With DFT-HSE06, we obtain for Sc<sub>4</sub>ZrAg in P4/mmm a volume of 23.5 Å³ per atom. Calculations on W<sub>2</sub>Mo<sub>2</sub>SSe<sub>7</sub> in P3m1 ((0001) plane strained biaxially by +0.5%) with r2SCAN+rVV10 yield a volume of 20.5 Å³ per atom. With DFT-PBEsol, we obtain for Y2Mn3CoSi4 in P-4m2 a volume of 14.9 Å³ per atom. Calculations on YbPdAs in P-62m (under 6 GPa pressure) with DFT-r2SCAN (remark: doubtful: the pseudopotential, basis or grid may have caused an error) yield a volume of 17.8 Å³ per atom. Calculations on C<sub>10</sub>H<sub>4</sub>Cl<sub>5</sub>NO<sub>2</sub>S in P-1 (uniaxial [001] strain of -2%) with BEEF-vdW yield a volume of 16.7 Å³ per atom. Experiment gives unstrained C10H4Cl5NO2S (P-1) a volume of 15.86 Å³/atom (294 K, diffraction). With PET-MAD-S 1.6 (machine-learned potential), we obtain for InGa<sub>4</sub>P<sub>2</sub>As<sub>3</sub> in Imm2 a volume of 22.7 Å³ per atom. With DFT-PBEsol, we obtain for Fe<sub>4</sub>CoSb<sub>4</sub> in I4/m a volume of 17.2 Å³ per atom. Calculations on Rh3Ag2 in R-3m with DFT-PBEsol yield a volume of 14.6 Å³ per atom. With r2SCAN+D3(BJ)-ATM, we obtain for C22H32S4 in P-1 a volume of 8.9 Å³ per atom. Experiment gives it a volume of 9.39 Å³/atom (293 K, diffraction). Calculations on Be<sub>2</sub>Ge<sub>2</sub>P<sub>3</sub>As in C2 with DFT-r2SCAN yield a volume of 18.0 Å³ per atom. With r2SCAN+D3(BJ)-ATM, we obtain for YGaSnSi in P4/mmm a volume of 20.8 Å³ per atom. Calculations on CsCrSe<sub>2</sub> in R-3m with DFT-PBEsol yield a volume of 25.2 Å³ per atom. With DFT-PBEsol, we obtain for NbAs<sub>2</sub> in C2/m ((001) plane strained biaxially by -1.2%) a volume of 17.4 Å³ per atom. In experiments on unstrained NbAs2 (C2/m), the volume is 18.01 Å³/atom (295 K, diffraction). With DFT-r2SCAN, we obtain for Cu<sub>2</sub>InAlO<sub>4</sub> in P2/m ((100) plane strained biaxially by +1%) a volume of 11.9 Å³ per atom. With vdW-DF-cx, we obtain for BiAs<sub>2</sub>Te<sub>3</sub> in P-3m1 a volume of 29.0 Å³ per atom. Calculations on Al<sub>5</sub>GaN<sub>5</sub>As in P1 with PET-MAD-S 1.6 (machine-learned potential) yield a volume of 12.2 Å³ per atom. With rev-vdW-DF2, we obtain for LaHI<sub>2</sub> in P6<sub>3</sub>/mmc a volume of 29.6 Å³ per atom. With DFT-PBEsol, we obtain for RbGeO in I4/mmm (under 1 GPa pressure) a volume of 24.5 Å³ per atom. With EAM (force field), we obtain for FeCo<sub>9</sub>Ni<sub>2</sub> in P3m1 a volume of 11.1 Å³ per atom. Calculations on CrCoF<sub>6</sub> in R-3 with DFT-PBEsol yield a volume of 11.6 Å³ per atom. With HSE06+D3, we obtain for rhombohedral S (under 0.5 GPa pressure) a volume of 24.3 Å³ per atom. In the lab, S (R-3) at ambient pressure shows a volume of 24.10 Å³/atom (diffraction). Calculations on Sr<sub>2</sub>Ni<sub>6</sub>Sn in C2/m with DFT-PBEsol yield a volume of 16.3 Å³ per atom. With r2SCAN+rVV10, we obtain for Zr<sub>2</sub>Nb<sub>2</sub>Si<sub>3</sub> in C2/m a volume of 17.9 Å³ per atom. With DFT-PBEsol, we obtain for TeS in P1 (under 1.5 GPa pressure) a volume of 24.5 Å³ per atom.